Formula & Symmetry & System & experiment & Method & Remark & Result \\
\hline
TiTaAl$_2$ & P4/mmm & - & - & DFT (r2SCAN) & - & near-Fermi-level density of states (DOS, window half-width ≈ 0.2 eV) 0.607 states/eV per atom; average band velocity magnitude at E$_F$ 4.453 10⁵ m/s; G$_H$ 80.36 GPa; isotropic Young's modulus in the Voigt–Reuss–Hill (VRH) scheme 203.1 GPa; elastic constant C$_{11}$ 296.9 GPa; elastic constant C$_{12}$ 48.90 GPa \\
NiAl$_5$ & P4/mmm & - & - & vdW-DF-C09 & - & near-Fermi-level density of states (DOS, window half-width ≈ 0.2 eV) 0.377 states/eV per atom \\
beta1-Cu$_3$Al & Fm-3m & - & - & DFT-PBEsol & - & near-Fermi-level density of states (DOS, window half-width ≈ 0.2 eV) 0.269 states/eV per atom; average band velocity magnitude at E$_F$ 11.67 10⁵ m/s; polarization-averaged intraband plasma energy 9.143 eV; direction-averaged ρλ 7.052 10⁻¹⁶ Ω m² \\
ScPd$_2$Al & Fm-3m & on the lattice of ScPd2Sn & - & DFT (LDA) & - & near-Fermi-level density of states (DOS, window half-width ≈ 0.2 eV) 0.499 states/eV per atom; average band velocity magnitude at E$_F$ 6.263 10⁵ m/s \\
B1 hafnium nitride & - & - & - & revPBE & - & near-Fermi-level density of states (DOS, window half-width ≈ 0.2 eV) 0.302 states/eV per atom; average band velocity magnitude at E$_F$ 10.96 10⁵ m/s \\
Pd$_2$AuInSn & P3m1 & - & - & BLYP & - & near-Fermi-level density of states (DOS, window half-width ≈ 0.2 eV) 0.482 states/eV per atom \\
hcp silver & - & at 1.5 GPa & Ag (Fm-3m) at ambient pressure: plasma energy 9.2 eV (Drude fit with constant interband permittivity), plasma energy 9.12 eV (Drude model), plasma energy 9.02 eV (Drude fit to optical data) & DFT (LDA) & - & near-Fermi-level density of states (DOS, window half-width ≈ 0.2 eV) 0.268 states/eV per atom; average band velocity magnitude at E$_F$ 13.69 10⁵ m/s; polarization-averaged intraband plasma energy 9.376 eV; Drude plasma frequency for light polarized in the basal plane 9.378 eV; c-axis unscreened plasma energy 9.373 eV; direction-averaged ρλ 7.917 10⁻¹⁶ Ω m² \\
CuAl & P-6m2 & - & - & DFT-PBEsol & - & near-Fermi-level density of states (DOS, window half-width ≈ 0.2 eV) 0.246 states/eV per atom; average band velocity magnitude at E$_F$ 8.245 10⁵ m/s; polarization-averaged intraband plasma energy 6.199 eV; Drude plasma frequency for light polarized in the basal plane 6.171 eV; c-axis unscreened plasma energy 6.255 eV; direction-averaged ρλ 12.94 10⁻¹⁶ Ω m² \\
VZrTiN3 & I4mm & on the lattice of HfZrTiN3 & - & RPBE & - & near-Fermi-level density of states (DOS, window half-width ≈ 0.2 eV) 0.619 states/eV per atom; electron spin polarization in an energy window around E$_F$ 34.96 %; max. atomic spin moment m$_s$ 1.516 μB \\
C15 LaPt2 & Fd-3m & - & - & DFT (LDA) & - & near-Fermi-level density of states (DOS, window half-width ≈ 0.2 eV) 0.403 states/eV per atom \\
LaRh$_2$Si$_2$ & I4/mmm & on the lattice of LaCu2Si2 & - & DFT-PBE & - & near-Fermi-level density of states (DOS, window half-width ≈ 0.2 eV) 0.594 states/eV per atom \\
half-Heusler TiNiSb & - & - & - & WC & - & near-Fermi-level density of states (DOS, window half-width ≈ 0.2 eV) 1.206 states/eV per atom; average band velocity magnitude at E$_F$ 2.318 10⁵ m/s \\
alpha-titanium & P6$_3$/mmc & -3.6% biaxial strain in the (0001) plane, other dimensions held & unstrained Ti (P63/mmc): plasma energy 2.52 eV (Drude fit by eye to infrared optical constants) & DFT (r2SCAN) & - & near-Fermi-level density of states (DOS, window half-width ≈ 0.2 eV) 0.856 states/eV per atom; polarization-averaged intraband plasma energy 3.981 eV; Drude plasma frequency for light polarized in the basal plane 3.834 eV; c-axis unscreened plasma energy 4.260 eV; direction-averaged ρλ 11.99 10⁻¹⁶ Ω m²; ρ$_{0λ}$ within the basal plane 13.53 10⁻¹⁶ Ω m² \\
Ti$_2$MoAl$_5$ & P4/mmm & - & - & DFT-PBE & doubtful: the average over energy may be far from the value at the Fermi level itself, and can even change the other way & near-Fermi-level density of states (DOS, window half-width ≈ 0.2 eV) 0.552 states/eV per atom \\
rutile-type ruthenium dioxide & - & - & - & DFT (LDA) & - & near-Fermi-level density of states (DOS, window half-width ≈ 0.2 eV) 0.542 states/eV per atom \\
Pt & Fm-3m & +2.4% biaxial strain in the (001) plane, other dimensions held & - & DFT-PBE & - & near-Fermi-level density of states (DOS, window half-width ≈ 0.2 eV) 1.998 states/eV per atom; average band velocity magnitude at E$_F$ 3.862 10⁵ m/s; elastic strain energy 28.94 meV/atom; average in-plane normal stress (+ tensile, − compressive) 11.00 GPa \\